[PBEsol] ordered Hf0.5Zr0.5O2 [#129]: ΔEf = -3.57 eV per atom
[PBEsol] KFeSe2 [C2/c]: ΔEf = -0.70 eV per atom
[SG4] C6H18Si2Se [#15] (remark: doubtful: it includes the strain energy of another functional's geometry): ΔEf = -0.23 eV per atom
[LDA] ordered Sn0.5Ge1.5O3 [#146] (remark: doubtful: it includes the strain energy of another functional's geometry): ΔEf = -1.70 eV per atom
[HSE06] U3Si [I4/mcm]: ΔEf = -0.29 eV per atom; vs experimental value: formation enthalpy -105 kJ/mol (at 298 K, by calorimetry)
[revTPSS] Cu7Ag [#225] (remark: doubtful: it includes the strain energy of another functional's geometry): ΔEf = 0.06 eV per atom
[PBEsol] AlAs [#63]: ΔEf = -0.24 eV per atom; vs experimental value: AlAs (F-43m): formation enthalpy -120 kJ/mol, or -0.6 eV/atom
[r2SCAN+rVV10] 2H-TaTe2 [#194] (remark: doubtful: it includes the strain energy of another functional's geometry): ΔEf = -0.39 eV per atom
[HSE06] ordered BeSn0.5Ge0.5As2 [#82] (remark: doubtful: it includes the strain energy of another functional's geometry): ΔEf = -0.26 eV per atom
[PET-MAD-S 1.6 (machine-learned potential)] CsMgF3 [Pm-3m], started as I4/mcm: ΔEf = -3.48 eV per atom
[vdW-DF] CuScTe2 [#166]: ΔEf = -0.66 eV per atom
[BEEF-vdW] Hg5Pb2SeTe6 [#160] (remark: doubtful: it includes the strain energy of another functional's geometry): ΔEf = -0.01 eV per atom
[r²SCAN] Ti3Si [#225]: ΔEf = -0.37 eV per atom
[LDA] Pb2ZnBa [#139] (remark: doubtful: it includes the strain energy of another functional's geometry): ΔEf = -0.27 eV per atom
[SevenNet-0 (machine-learned potential)] CoNi2Pd3 [R32]: ΔEf = 0.08 eV per atom
[WC] Pb2SO [Pmma]: ΔEf = -0.71 eV per atom
[MACE-MPA-0 (machine-learned potential)] Pd2CoZr3Ge3 [#38]: ΔEf = -0.81 eV per atom
[r2SCAN+rVV10] IrCuO4 [Cmmm]: ΔEf = -0.78 eV per atom
[PBEsol] Ga2GeTe [#31]: ΔEf = -0.13 eV per atom
[MACE-MPA-0 (machine-learned potential)] phi-AgIn2 [I4/mcm]: ΔEf = -0.04 eV per atom
[PET-OMat-S (machine-learned potential)] NiGe2SeTe2 [I4/mmm] (remark: not the ground state): ΔEf = 0.04 eV per atom
[PBEsol] CdGeP2 [#38]: ΔEf = 0.02 eV per atom; vs experimental value: CdGeP2 (I-42d): formation enthalpy -97.2 kJ/mol
[SCAN] ordered Sr0.5Ca0.5CuAs [#164] (remark: doubtful: it includes the strain energy of another functional's geometry): ΔEf = -0.91 eV per atom
[RPA@r2SCAN] NiTi [#166]: ΔEf = -0.05 eV per atom; vs experimental value: NiTi (Pm-3m): formation enthalpy -62.19 kJ/mol, or -0.3223 eV/atom (solution calorimetry in liquid Al)